Calculated properties

Formula  Symmetry  Case  Theory  Computed band gap [eV]  experiment
As2Li2Sr  P21/m, monoclinic  -  HSEsol  0.00  -
Ca2O4Pb  Pbam, orthorhombic  -  HSE06  2.77  band gap = 2.94 eV (orthorhombic, powder)
Br2CGd2  P-3m1, trigonal  -  r²SCAN+rVV10  0.54  -
Au2CsI3  Cmcm, orthorhombic  -  HSE06  2.56  -
NiSTe  P21, monoclinic  -  HSE06  0.49  -
BiLuNa2S4  I-4m2, tetragonal  -  HSE06  1.50  -
SnSr  Cmcm, orthorhombic  -  HSE06  0.00  -
MnN6  P-3m1, trigonal  -  PBE  1.70  -
Ca2PI  R-3m  -  HSE06  2.41  -
BiAu3Br6  R-3  -  HSE06  3.30  -
BaB2O4  Aea2  start: r²SCAN  GW (G0W0@r²SCAN)  7.62  BaB2O4 (β, R3c): band gap = 6.43 eV (single crystal, 298 K, direct)
BaF4Zn  I-42m, tetragonal  -  HSE06  7.48  -